crystal & space group & system & method & remark & result & experiment \\
\hline
NaAgPtBr$_6$ & P312 & - & r2SCAN & - & ΔH$_f$ -0.80 eV/atom & - \\
SrPbO$_3$ & C2/m & - & MACE-MPA-0+D3(BJ) (machine-learned potential) & - & ΔH$_f$ -1.92 eV/atom & SrPbO3 (Pnma): formation enthalpy = -949.4 kJ/mol (powder, 298.15 K, isoperibol solution calorimetry in 6M HCl) \\
Mg$_4$Hg$_2$Se$_4$TeS & Cm & - & HSE12 & - & calculated band gap 1.66 eV & - \\
HfTiN2S & I4mm & -1% biaxial strain in the (001) plane & r2SCAN & - & calculated E$_g$ (direct) 1.069 eV & - \\
YMoN3 & Pmc21 & - & r2SCANh & - & atomic volume 12.9 Å^3/atom & - \\
Ga$_6$N$_5$As & P31m & - & PET-OMat-S (machine-learned potential) & - & softest optical mode frequency at q = 0 (negative if unstable) 112.8 1/cm; orientation-averaged phonon thermal conductivity at 300 K 38.25 W/mK; κ$_L$ (⊥ c, 300 K) 36.49 W/mK; c-axis κ$_{lat}$ at 300 K 41.76 W/mK; lattice thermal conductivity (κ$_{xx}$ + κ$_{yy}$ + κ$_{zz}$)/3 at 300 K with one isotope per element 39.98 W/mK & - \\
BiInS$_3$ & R$\bar{3}$ & - & PBEsol & - & Debye temperature Θ$_D$ from the average sound velocity 216.9 K & - \\
Ba$_2$MgB$_2$S$_6$ & C2/m & - & r2SCAN+D3(BJ) & - & calculated band gap 2.17 eV & - \\
TiCu$_2$Ag & P4mm & - & LDA & - & D(E) averaged from about 0.2 eV below to about 0.2 eV above E$_F$ 0.792 states/eV per atom; Fermi-surface average of v$_F$ 3.630 10⁵ m/s & - \\
Ba2SrCaCd & P4/mmm & - & PET-OMat-S (machine-learned potential) & - & atomic volume 55.0 Å^3/atom & - \\
BaMg$_2$Cu$_2$ & I4/mmm & -1.5% uniaxial deformation along [001] & PBEsol & without LO-TO splitting & highest Γ-point phonon frequency 246 1/cm & - \\
Ag2MgI4 & P-42m & - & r2SCAN & - & atomic volume 37.9 Å^3/atom & - \\
NbRuNiCu & P$\bar{1}$ & - & rev-vdW-DF2 & - & calculated band gap 0.00 eV & - \\
BaAu$_2$Ga$_2$ & I4/mmm & +2.25% uniaxial deformation along [001] & HSE12 & without LO-TO splitting & highest Γ-point phonon frequency 161 1/cm & - \\
AgInS$_2$ & R$\bar{3}$m & - & PBEsol & - & atomic volume 19.2 Å^3/atom & volume = 19.76 Å³/atom (diffraction) \\
Ga$_4$P$_2$AsSb & Pmm2 & at the lattice parameters of Al$_4$P$_2$AsSb & r2SCAN & - & calculated E$_g$ (direct) 0.762 eV & - \\
Pd$_2$Au$_2$Zn & I4/mmm & - & optB88-vdW & - & calculated band gap 0.00 eV & - \\
ordered InTe$_{0.5}$Se$_{0.5}$ & Ima2 & - & rSCAN & doubtful: it includes the strain energy of another functional's geometry & excess enthalpy over a mechanical mixture of I4/mcm InTe and I4/mcm InSe 10.17 meV atom⁻¹ & - \\
GaBrCl$_2$ & P1 & - & PET-OMAD-S+D3(BJ) (machine-learned potential) & without LO-TO splitting & highest Γ-point phonon frequency 299 1/cm & - \\
Ta$_2$Nb$_2$AsN$_3$ & Pmm2 & biaxially strained by -1.6% in the (001) plane & r2SCAN & - & E(ε) − E(0) 12.28 meV atom⁻¹; mean in-plane stress σ$_∥$ (positive = tensile) -10.03 GPa & - \\
Ta$_2$Si$_3$C$_5$ & P3m1 & -1.5% uniaxial deformation along [0001] & r2SCAN & - & softest optical mode frequency at q = 0 (negative if unstable) 64.83 1/cm & - \\
ordered Cd$_{0.6}$Hg$_{0.4}$Te & R3m & - & PBEsol & - & ΔH$_f$ -0.29 eV/atom & - \\
Sn3SeTe2 & P-3m1 & on the lattice of Ge3SeTe2 & CHGNet 0.3.0 (machine-learned potential) & without LO-TO splitting & highest Γ-point phonon frequency 131 1/cm & - \\
TiSn2Se6 & C2/m & - & HISS & - & calculated band gap 0.72 eV & - \\